chalcopyrite magnesium silicon phosphide in I-42d, no. 122; r2SCAN; atomic volume 20.9 A^3/atom [observed: volume = 20.65 Å³/atom (diffraction)]
Ni3TeO6 in R3; PBE; atomic volume 10.7 A^3/atom [observed: volume = 10.34 Å³/atom (diffraction)]
filled skutterudite CeOs<sub>4</sub>P<sub>12</sub>; HSE06; atomic volume 15.3 A^3/atom
mullite-type Bi<sub>2</sub>Fe<sub>4</sub>O<sub>9</sub>; revPBE+D3 (remark: D3 may have made this false); atomic volume 13.6 A^3/atom [observed: volume = 13.34 Å³/atom (diffraction)]
cubic rubidium borohydride in F-43m, no. 216; B3LYP; atomic volume 14.8 A^3/atom
lanthanum zirconate pyrochlore; HSE06+D3; atomic volume 13.9 A^3/atom [observed: volume = 14.35 Å³/atom (diffraction)]
Au<sub>2</sub>Er in I4/mmm, no. 139; HSE06; atomic volume 20.3 A^3/atom [observed: volume = 19.94 Å³/atom (diffraction)]
PRe<sub>2</sub> in Pnma, no. 62; HSE06; atomic volume 13.4 A^3/atom [observed: volume = 13.62 Å³/atom (diffraction)]
TiOBr (titanium oxybromide) in Pmmn, no. 59; r2SCAN+U+rVV10; atomic volume 18.9 A^3/atom [observed: volume = 18.77 Å³/atom (diffraction)]
CdCu<sub>2</sub>S<sub>4</sub>Si in Pmn2<sub>1</sub>, no. 31; vdW-DF-cx; atomic volume 18.9 A^3/atom [observed: volume = 19.24 Å³/atom (diffraction)]
Ba(IO<sub>3</sub>)<sub>2</sub>·H<sub>2</sub>O in C2/c, no. 15; RPBE; atomic volume 18.3 A^3/atom [observed: volume = 14.91 Å³/atom (diffraction)]
TlBiS<sub>2</sub> (thallium bismuth sulfide) in R-3m, no. 166; BEEF-vdW; atomic volume 28.7 A^3/atom [observed: volume = 26.59 Å³/atom (295 K, diffraction)]
Ba<sub>2</sub>InSe<sub>5</sub>Y in Cmc2<sub>1</sub>, no. 36; revTPSS; atomic volume 29.9 A^3/atom [observed: volume = 29.37 Å³/atom (153 K, diffraction)]
CsAg5Te3 in P42/mnm; r2SCAN; atomic volume 28.0 A^3/atom [observed: volume = 27.51 Å³/atom (diffraction)]
NaCl-type lanthanum monosulfide; PBE0; atomic volume 25.1 A^3/atom [observed: volume = 25.08 Å³/atom (diffraction)]
GaBr<sub>3</sub> (gallium tribromide) in P2<sub>1</sub>/c, no. 14; SCAN; atomic volume 33.8 A^3/atom [observed: volume = 32.76 Å³/atom (diffraction)]